DFT results

tetragonal PbZn$_{7}$Ga$_{16}$Ge$_{8}$N$_{32}$ (I$\bar{4}$2m) by r²SCANh -> V/N 11.5 Å³/atom
orthorhombic CeSi (Pnma) by r²SCAN+rVV10 -> V/N 24.1 Å³/atom; vs observed: volume 24.42 Å³/atom (diffraction)